zinc-blende InP by DFT-r2SCAN → shear modulus (VRH average) 34.85 GPa, Young's modulus E in the Hill approximation 87.94 GPa, elastic tensor component C11 91.40 GPa, elastic tensor component C12 46.55 GPa, elastic tensor component C44 46.83 GPa; vs observed: shear modulus 34.3 GPa (isotropic average of measured elastic constants), Young's modulus 89 GPa, C11 101.1 GPa, C12 57.3 GPa (zinc-blende, single crystal, 298 K, average of three measurements, ultrasound velocity), C44 45.6 GPa (zincblende, 300 K)